Formula, Space group, System, lab value, Functional, Remark, net magnetization [μB per atom]
FePt, -, "(110) film, with a thickness of about 8 Å", -, WC, -, 1.73
L12 Ni3Pt, -, "(111) surface, 4.2 Å slab", -, GGA-PBE, -, 0.66
FeNi3, Fm-3m, -, "FeNi3 (Cu3Au type, Pm-3m): saturation moment per atom 1.2 μB (ordered, approximate)", LDA, -, 1.08
FeCo, "Cmmm, #65", "(100) surface, 5.6 Å slab", -, GGA-PBEsol, -, 2.34
CoPt2Cu, Pmmm, "(110) surface, 6.5 Å film", -, revPBE, -, 0.67
hexagonal FeGe, -, -, "FeGe (cubic B20, P213): saturation moment per atom 0.5 μB", r²SCAN, -, 1.03
CoNiAlIn, I4/mmm, -, -, revPBE, -, 0.17
CoCu2, I4/mmm, "(100) surface, 6.1 Å film", -, WC, -, 0.55
Zr4V3TaC4N4, "P3m1, #156", -, -, GGA-PBE, -, 0.13
MnPbCl2I2, "P2/m, #10", "sheet, 1-layer", -, HSE, -, 0.83
hexagonal close-packed Ni, -, "(0001) surface, 4.1 Å slab", -, GGA-PBE, -, 0.65
Cr2CN, "P-3m1, #164", -, -, GGA-PBE, -, 0.25
CdCl2-type CoCl2, -, "sheet, 2-layer-thick film", -, GGA-PBE, -, 1.00
Zr4VTa3C4N4, "P3m1, #156", -, -, GGA-PBE, doubtful, 0.00
MnAsO3, "R3m, #160", "(11-20) surface, 5.5 Å slab", -, GGA-PBEsol, -, 0.80
Fe6LiSi2Ge2, "R3m, #160", -, -, GGA-PBEsol, -, 0.82